Computed values

Gd₂PbGe₂ (P4/mbm) by r2SCAN => heat of formation -0.73 eV/atom
Y₁₂Ni₅Si₂ (Imm2) by r2SCAN => maximum local magnetic moment 0.12 μ_B, saturation magnetisation μ_0M_s 0.02 T, absolute spin polarisation at the Fermi level 0.0 %, energy of the lowest non-ferromagnetic order relative to the ferromagnetic state 4 meV per magnetic atom
BaZrF₆ (Cmme) by PBE => net magnetic moment μ 0.00 μ_B/atom
Ba(N₃)Cl (P2₁/m) by r2SCAN => ρ 3.67 g/cm^3, E_compound − E_competing phases 17 meV atom⁻¹, cohesive energy per atom 4.62 eV/atom
Cs4BaAs2 (C2/c) by PBE => net magnetic moment μ 0.00 μ_B/atom
Y₂CH₂ (P3̄m1) by r2SCAN => volume 14.0 Å³ per atom [measured: volume 13.88 Å³/atom (diffraction)]
PbMgF₆ (R3̄) by HSE06 => calculated minimum direct band gap 5.59 eV, ρ 4.77 g/cm^3, E_compound − E_competing phases -54 meV atom⁻¹
Na₂ReO₄Cl (P4̄) by r2SCAN => net magnetic moment μ 0.00 μ_B/atom
FrRbV₂F₆ (Fm3̄m) by r²SCAN+U => ρ 5.60 g/cm^3, E_compound − E_competing phases 14 meV atom⁻¹
GeO2 (P1) by PBE => ρ 2.32 g/cm^3, E_compound − E_competing phases 158 meV atom⁻¹, cohesive energy per atom 4.76 eV/atom [measured: GeO2 (phase not stated): cohesive energy 340.9 kcal/mol (atomization energy per formula unit); GeO2 (tetragonal, P42/mnm): density 6.239 g/cm³ (298 K)]
MnPtSi (Pnma) by r2SCAN => volume 14.5 Å³ per atom
HgI₂ (C2/m) by r²SCAN+D4 => heat of formation -0.34 eV/atom [measured: HgI2 (tetragonal, P42/nmc): formation enthalpy -105.4 kJ/mol, or -0.3641 eV/atom (298 K)]
K₂FeSiO₄ (Pc) by r2SCAN => ρ 3.24 g/cm^3, E_compound − E_competing phases 41 meV atom⁻¹, cohesive energy per atom 5.02 eV/atom
LiNiGe (P4/nmm), without spin polarization by PBE => heat of formation -0.35 eV/atom
GaI₃ (P2₁/c) by HSE06 => calculated minimum direct band gap 3.18 eV
Li3Sc3Nb2C4 (P-3m1) by r2SCAN => shear modulus of elasticity 37 GPa, modulus of elasticity in tension 93 GPa